{"compound": "antifluorite sodium monoxide", "system": "-2% uniaxial strain along [001]", "method": "HSE", "calculated band-gap energy [eV]": 3.44}
{"compound": "marcasite-type iron diselenide", "space_group": "Pnnm", "system": "+2.4% biaxial strain in the (100) plane, other dimensions held", "method": "GW (G₀W₀@PBE)", "calculated band-gap energy [eV]": 0.56, "observed": "unstrained FeSe2 (Pnnm): band gap = 0.9 eV"}
{"compound": "ZrC₂", "space_group": "P6/mmm", "system": "on the lattice of ZrB2", "method": "r²SCAN", "calculated band-gap energy [eV]": 0.00}
{"compound": "rhombohedral potassium metaniobate", "system": "+0.5% uniaxial strain along [0001]", "method": "HSE06@PBE", "calculated band-gap energy [eV]": 4.02}
{"compound": "KLiTe", "space_group": "P4/nmm", "system": "at 4 GPa", "method": "r²SCANh", "calculated band-gap energy [eV]": 4.05}
{"compound": "aluminium nitride (AlN)", "method": "GW (G₀W₀@PBE)", "calculated band-gap energy [eV]": 5.65, "observed": "band gap = 6.2 eV (adamantine, 300 K)"}
{"compound": "KLi3I4", "space_group": "Pm-3m", "method": "HSE06@PBE", "calculated band-gap energy [eV]": 4.61}
{"compound": "HfTiGe₂", "space_group": "P4/mmm", "method": "GGA-PBEsol", "calculated band-gap energy [eV]": 0.00}
{"compound": "δ-Al₃Ni₂", "space_group": "P3̄m1", "system": "+3% uniaxial strain along [0001], other dimensions held", "method": "GGA-PBEsol", "calculated band-gap energy [eV]": 0.00}
{"compound": "AuZn₂", "space_group": "Fm3̄m", "method": "WC", "calculated band-gap energy [eV]": 0.00}
{"compound": "HfWTiC₃", "space_group": "P3m1", "system": "on the lattice of HfWVC3", "method": "r²SCAN", "calculated band-gap energy [eV]": 0.00}
{"compound": "rock-salt strontium monoselenide", "system": "-2.4% uniaxial strain along [110]", "method": "GGA-PBEsol", "calculated band-gap energy [eV]": 1.92, "observed": "unstrained SrSe (Fm-3m): band gap = 3.81 eV (single crystal, optical spectra)"}
{"compound": "cuprite red copper oxide", "system": "+1.5% biaxial strain in the (001) plane", "method": "GW (G₀W₀@LDA)", "calculated band-gap energy [eV]": 1.32, "observed": "unstrained Cu2O (Pn-3m): band gap = 2.0 eV (0 K)"}
{"compound": "cubic caesium silver indium chloride", "method": "HSE06@PBE", "calculated band-gap energy [eV]": 2.26}
{"compound": "MoWC₂", "space_group": "P3̄m1", "method": "GGA-PBE", "calculated band-gap energy [eV]": 0.00, "observed": "MoWC2 (hexagonal, P-6m2): band gap = 0 eV (a metal, no gap)"}
{"compound": "delafossite copper(I) gallium oxide", "space_group": "R3̄m", "system": "at 5 GPa", "method": "GGA-PBEsol", "calculated band-gap energy [eV]": 1.06, "observed": "CuGaO2 (R-3m) at ambient pressure: band gap = 2.55 eV (powder, optical absorption)"}
{"compound": "AlBP2", "space_group": "P3m1", "system": "+1% biaxial strain in the (11-20) plane, other dimensions held", "method": "HSE06@PBE", "calculated band-gap energy [eV]": 1.03}
{"compound": "alpha-aluminum trihydride", "method": "MS2", "calculated band-gap energy [eV]": 3.15, "observed": "optical gap = 3.72 eV (powder, UV-vis diffuse reflectance absorption edge)"}
{"compound": "cubic trilithium antimonide", "method": "GW (G₀W₀@PBE)", "calculated band-gap energy [eV]": 1.35, "observed": "band gap = 1.25 eV (β)"}
{"compound": "CdSe", "space_group": "Cmc21", "method": "r²SCAN", "calculated band-gap energy [eV]": 1.14, "observed": "CdSe (phase not stated): band gap = 1.8 eV (300 K, direct; wurtzite or zinc blende not distinguished)"}
{"compound": "MgZnSe₂", "space_group": "P4̄m2", "method": "MS2", "calculated band-gap energy [eV]": 2.34}
{"compound": "BeCdSeTe", "space_group": "Pmm2", "method": "GW (G₀W₀@PBE)", "calculated band-gap energy [eV]": 1.89}
{"compound": "cobalt monoarsenide (CoAs)", "space_group": "P6₃/mmc", "method": "GGA-PBE", "calculated band-gap energy [eV]": 0.00, "observed": "CoAs (Pnma): band gap = 0 eV (metallic, no gap)"}
{"compound": "zinc-blende BP", "space_group": "F-43m", "system": "+0.5% uniaxial strain along [111]", "method": "HSE", "calculated band-gap energy [eV]": 2.03, "observed": "unstrained BP (zinc blende, F-43m): band gap = 2.0 eV"}
{"compound": "SrAs₂O₆", "space_group": "P3̄1m", "method": "GGA-PBEsol", "calculated band-gap energy [eV]": 3.50}
{"compound": "InAlO3", "space_group": "R3m", "system": "+2.4% biaxial strain in the (0001) plane, other dimensions held", "method": "GGA-PBEsol", "calculated band-gap energy [eV]": 1.83}
{"compound": "δ-HAlO₂", "space_group": "Pmn2₁", "method": "GW (G₀W₀@PBE)", "calculated band-gap energy [eV]": 8.88}
{"compound": "rhombohedral gallium(III) fluoride", "method": "HSE06@PBE", "calculated band-gap energy [eV]": 7.32, "observed": "band gap = 9.8 eV"}
{"compound": "SnSi₃", "space_group": "Fmm2", "system": "+0.5% biaxial strain in the (001) plane", "method": "GGA-PBEsol", "remark": "doubtful: the gap is so narrow that the bands may be crossed or inverted", "calculated band-gap energy [eV]": 0.05}
{"compound": "WHfC₂", "space_group": "P6̄m2", "method": "r²SCAN", "calculated band-gap energy [eV]": 0.00}
{"compound": "zinc-blende ZnO", "system": "+2.4% biaxial strain in the (001) plane, other dimensions held", "method": "GW (G₀W₀@LDA)", "calculated band-gap energy [eV]": 1.95, "observed": "unstrained ZnO (zinc blende, F-43m): band gap = 3.27 eV"}
{"compound": "GeSi₃", "space_group": "P3m1", "method": "HSE", "calculated band-gap energy [eV]": 0.98}